Simulation summary

TlIn(CN2)2 [R-3m] by r²SCAN+rVV10 → total magnetic moment per atom 0.00 μ_B/atom
RaAc2AgO5 [P4/mbm] by r2SCAN meta-GGA (remark: the magnetic order is undecided) → total magnetic moment per atom 0.11 μ_B/atom
NaLaB8 [Cmmm] by DFT (PBE) → ρ 3.83 g/cm3, E_coh 5.82 eV/atom, Fermi-level density of states 0.11 per eV per atom
Na2LuYS4 [R-3m] by r2SCAN meta-GGA → ρ 4.11 g/cm3, signed distance to the hull of all other phases (positive above) 2 meV atom⁻¹, E_coh 4.93 eV/atom
ScCrB3 [Cmcm], spin polarisation off by r2SCAN meta-GGA → heat of formation -0.59 eV/atom
NpB2C [R-3m] by DFT (PBE) → ρ 10.22 g/cm3, signed distance to the hull of all other phases (positive above) 32 meV atom⁻¹, E_coh 6.67 eV/atom, Fermi-level density of states 1.10 per eV per atom
MgHfN2 [R-3m] by HSE06 hybrid DFT → theoretical direct band gap 3.48 eV, ρ 8.55 g/cm3, signed distance to the hull of all other phases (positive above) 14 meV atom⁻¹
KLaTe2 [R-3m] by HSEsol → total magnetic moment per atom 0.00 μ_B/atom
NiMn8Cl18 [P-3m1] by r²SCAN+U → volume per atom 22.6 Å³/atom
Mg2Al2SbN5 [P1] by r²SCAN+rVV10 → heat of formation -1.00 eV/atom
RbLi6Se3 [P-3m1] by r2SCAN meta-GGA → total magnetic moment per atom 0.00 μ_B/atom
Ba2Ca(BO3)2 [C2/m] by r²SCAN+rVV10 → theoretical energy band gap 4.83 eV
B2O3 [P1] by r2SCAN meta-GGA → heat of formation -2.52 eV/atom; vs lab value: B2O3 (phase not stated): formation enthalpy = -1271.9 kJ/mol (single crystal, 298.15 K, fluorine combustion calorimetry)
Li4UO5 [I4/m] by r2SCAN meta-GGA → heat of formation -2.71 eV/atom; vs lab value: formation enthalpy = -2639.4 kJ/mol (298.15 K, solution calorimetry)
RbNaV2O6 [P-4] by r2SCAN meta-GGA → theoretical energy band gap 3.68 eV
Ba4Mn2Nb2O11 [Pm] by r²SCAN+U → heat of formation -2.93 eV/atom
CaLaRu4 [F-43m] by DFT (PBE) → theoretical energy band gap 0.00 eV
Ba2IBrF2 [Pmma] by HSEsol → total magnetic moment per atom 0.00 μ_B/atom
Na2CoH5 [P4/mmm] by HSE06 hybrid DFT → theoretical energy band gap 2.71 eV
ZrTaB4 [P6/mmm] by DFT (PBE) → volume per atom 9.7 Å³/atom
TaC [P6_3/mmc], compare: structure by DFT-LDA → LDA equilibrium volume 10.92 Å³/atom, E_form calculated within the LDA -0.630 eV/atom; vs lab value: TaC (Fm-3m): volume = 11.04 Å³/atom (diffraction), formation enthalpy = -146.5 kJ/mol (298 K)
NaHg2O2Br [C2/c] by r²SCAN+rVV10 → ρ 7.52 g/cm3, signed distance to the hull of all other phases (positive above) -18 meV atom⁻¹, E_coh 2.55 eV/atom
monoclinic KOH [P2_1] by DFT (PBE) → total magnetic moment per atom 0.00 μ_B/atom
RbCo2GeO6 [P312] by r²SCAN+rVV10 → ρ 4.50 g/cm3, E_coh 4.81 eV/atom